crystal; space group; system; method; remark; result; lab value
TiHfCN; #156; -; DFT-PBE; -; ΔH_f -0.8 eV per atom; -
AlB3N3As; #25; -; r²SCAN+D3(BJ); doubtful; effective mass of electrons 0.62 mₑ; -
indium monosulfide; -; ultrathin sheet; DFT-PBEsol; -; ionization potential 6.4 eV; -
K2FeCoSe4; #5; -; MACE-MPA-0 (machine-learned potential); without LO-TO splitting; top zone-centre optical mode 256 cm^-1; -
PtFe3; #123; lattice parameters set to MnFe3 values; DFT (LDA); -; magnetic moment 1.9 Bohr magnetons per atom; unstrained PtFe3 (Cu3Au type, Pm-3m): saturation moment per atom = 2.24 μB (0 K, ordered state)
SnSi3O8; #160; under an applied pressure of 2.5 GPa; HSE06@PBE; -; calculated smallest direct gap 5.275 eV; -
CuPt-type Ga2AsSb; -; under uniaxial strain of -2% in the [1-100] direction; DFT (LDA); -; volume per atom 25 Å3/atom; -
GaP; P63/mmc; -; r²SCAN+rVV10; -; volume per atom 25 Å3/atom; GaP (F-43m): volume = 20.24 Å³/atom (diffraction)
mercury thiogallate; #39; -; DFT-PBEsol; -; volume per atom 22 Å3/atom; HgGa2S4 (I-4): volume = 22.21 Å³/atom (diffraction)
Pt2Ni2GeSi3; Pm; +1.6% biaxial strain in the (100) plane; PET-OMat-S (machine-learned potential); -; volume per atom 14 Å3/atom; -
BiI2; #139; -; vdW-DF-cx; -; volume per atom 33 Å3/atom; -
cadmium telluride; -; under uniaxial strain of -0.8% in the [001] direction; DFT-PBE; -; "calculated density 5.567 g/cm³; avg. NN distance r_NN 2.854 Å; d_min(Te–first shell) 2.854 Å; longest Te bond length in the first coordination shell 2.854 Å; mean transverse strain ε_trans 0.314 %"; unstrained CdTe (F-43m): density = 5.85 g/cm³ (polycrystal, hot-pressed)
hafnium silicate; #119; -; DFT-PBEsol; -; ΔH_f -3.0 eV per atom; HfSiO4 (I41/amd): formation enthalpy = -2050 kJ/mol (powder, 298 K, drop solution calorimetry)
TaNbN2; P-6m2; -3.6% biaxial strain in the (0001) plane, other dimensions held; DFT (LDA); -; calculated energy gap 0.0 eV; -
TiTa2Si6; #21; -; DFT-PBEsol; -; ΔH_f -0.6 eV per atom; -
K2PtC2; #164; under uniaxial strain of +1% in the [11-20] direction; DFT-r2SCAN; -; volume per atom 24 Å3/atom; -